compound & symmetry & case & method & remark & result & experiment \\
\hline
MnNi5Ga4 & P4/mmm & at 5 GPa & PBEsol & - & magnetic moment 0.4 μ_B/atom & - \\
TiNb6C2N5 & Imm2 & - & r2SCAN & - & formation energy from the elements -1.1 eV atom⁻¹ & - \\
CaRuFeP2 & I-4m2 & - & HSE06 & - & DOS within ~0.2 eV of E$_F$ 0.233 states/eV per atom & - \\
MgAgCl$_3$ & P2$_1$/m, no. 11 & - & PET-OMAD-S (machine-learned potential) & - & formation energy from the elements -1.3 eV atom⁻¹ & - \\
NiAuSn8 & C222 & -1% biaxial strain in the (001) plane & r2SCAN & - & DOS within ~0.2 eV of E$_F$ 0.367 states/eV per atom; mean in-plane stress (negative in compression) -1.486 GPa & - \\
C6H8N2O2 & P21/c & at 4 GPa & rVV10 & - & theoretical minimum vertical band gap 2.056 eV & - \\
Zn$_3$Hg$_4$STe$_6$ & R3m, no. 160 & - & PET-OMAD-S (machine-learned potential) & without LO-TO splitting & highest optical phonon frequency at Γ 256 cm^-1 & - \\
VHf$_2$NbO$_8$ & Cmm2, no. 35 & - & PET-OMat-S (machine-learned potential) & - & volume per atom 12 Å^3/atom & - \\
CdSc$_2$SnO$_6$ & R3, no. 146 & -1% uniaxial strain along [0001] & TASK & - & theoretical minimum vertical band gap 4.277 eV & - \\
GeH2ClI & Pna21 & at 6 GPa & LDA & - & theoretical minimum vertical band gap 3.019 eV & - \\
carbon bisulfide & Cmce, no. 64 & at 1.5 GPa & r²SCAN+rVV10 & - & electron band mass 1.09 m₀ & - \\
LiO$_2$Br & P4$_2$/ncm, no. 138 & on the lattice of LiO2Cl & r²SCAN+D3(BJ) & - & theoretical E$_g$ 1.7 eV & - \\
Sn$_3$Ge$_4$Si$_3$ & Imm2, no. 44 & +1.5% biaxial strain in the (001) plane & HSE06 & - & length of lattice vector a 4.215 angstrom; b 4.215 angstrom; cell parameter along the c axis 29.05 angstrom; mass per unit volume 4.702 g cm⁻³; avg. NN distance r$_{NN}$ 2.543 angstrom; shortest Si–neighbor distance in the first coordination shell 2.481 angstrom & - \\
Ba$_5$Mg & P4/mmm, no. 123 & - & PBEsol & without LO-TO splitting & highest optical phonon frequency at Γ 160 cm^-1 & - \\
monoclinic Ba$_2$BiTaO$_6$ & - & +2% uniaxial strain along [100] & HSE06 & - & theoretical E$_g$ 3.5 eV & Ba2BiTaO6 (R-3): band gap = 3.2 eV (film, 40 nm, optical absorption) \\
RhCu$_7$ & Fm$\bar{3}$m, no. 225 & -1% biaxial strain in the (001) plane & r²SCAN+rVV10 & - & volume per atom 12 Å^3/atom & - \\
B2 strontium monosulfide & - & at 4.5 GPa & rSCAN & - & theoretical E$_g$ 2.1 eV & SrS (Fm-3m) at ambient pressure: band gap = 4.32 eV (an indirect gap, at an unstated temperature) \\
P2S3 & Pnma & - & PET-OMat-S+D3(BJ) (machine-learned potential) & - & VRH shear modulus G 8.77 GPa; modulus of elasticity (Hill average) 23.34 GPa; ν$_{VRH}$ 0.330 & - \\
La2GaTe & P4/mmm & - & PET-MAD-S 1.6 (machine-learned potential) & - & formation energy from the elements -1.2 eV atom⁻¹ & - \\
vanadium(IV) oxide(R) & - & spins parallel & r2SCAN & - & volume per atom 10 Å^3/atom & VO2 (P42/mnm): volume = 9.77 Å³/atom (diffraction) \\
HfCuF$_6$ & P$\bar{3}$, no. 147 & - & PBEsol+DMFT & - & theoretical E$_g$ 4.3 eV & - \\
Rb$_5$RhSeO$_2$ & P4/mmm, no. 123 & - & PBEsol & doubtful & electron band mass 3.89 m₀ & - \\
Pb$_2$MgZnS$_4$ & Pm, no. 6 & - & WC & - & theoretical minimum vertical band gap 2.082 eV & - \\
Mg5SnS4Te2 & P3m1 & - & r2SCAN & - & electron band mass 1.03 m₀ & - \\
ZrPtS4 & P2/m & - & r²SCAN+D3(BJ) & - & length of lattice vector a 5.777 angstrom; b 3.616 angstrom; cell parameter along the c axis 5.927 angstrom; mass per unit volume 5.564 g cm⁻³; avg. NN distance r$_{NN}$ 2.447 angstrom; β (conventional cell) 92.15 deg & - \\
W3PtS6Se2 & C2/m & - & HSE06 & - & theoretical E$_g$ 0.0 eV & - \\
Ta$_4$IrCu$_3$ & Pmmm, no. 47 & +0.75% uniaxial strain along [010] & SG4 & - & DOS within ~0.2 eV of E$_F$ 0.740 states/eV per atom; elastic strain energy 0.226 meV per atom; applied uniaxial stress (σ > 0 for tension) 0.793 GPa & - \\
PbGe4O9 & C2 & +3.6% uniaxial strain along [100], other dimensions held & r2SCAN & doubtful & harmonic average of the effective mass of holes over crystal directions 2.739 m₀ & - \\
Mn16SiGe & C2/m & - & PET-OMat-S (machine-learned potential) & - & volume per atom 11 Å^3/atom & - \\
Ti$_6$NbAl$_5$ & Cmmm, no. 65 & +2.4% biaxial strain in the (010) plane & PBEsol & - & volume per atom 17 Å^3/atom & - \\
Ni$_5$Cu & P$\bar{6}$m2, no. 187 & +1.5% biaxial strain in the (0001) plane & PBEsol & - & elastic strain energy 5.962 meV per atom; mean in-plane stress (negative in compression) 5.601 GPa & - \\
MgVF$_6$ & R$\bar{3}$, no. 148 & - & r2SCAN & - & volume per atom 12 Å^3/atom & - \\